Computed values

According to DFT (r2SCAN), monoclinic AgSbS [No. 12] has an average distance from the S site to its 5 nearest neighbors of 2.756 Å. According to DFT-PBEsol, rhombohedral V₂PdN [No. 166] has a basal-plane ρλ of 5.905 10⁻¹⁶ Ω m², a ν_VRH of 0.311, a speed of sound (longitudinal, polycrystalline) of 6.775 km/s, an aggregate shear-wave velocity V_S of 3.547 km/s and an elastic Debye temperature θ_D of 525.1 K. According to r²SCAN+D3(BJ), α-As₂Te₃ [No. 12] (uniaxially strained by -3% along [001]) has a volume of 29 Å^3/atom. As measured, unstrained As2Te3 (C2/m) has a volume of 28.35 Å³/atom (300 K, diffraction). According to DFT (r2SCAN), monoclinic CaCdBi₂S₄Br₂ [No. 12] has a static dielectric constant of 32.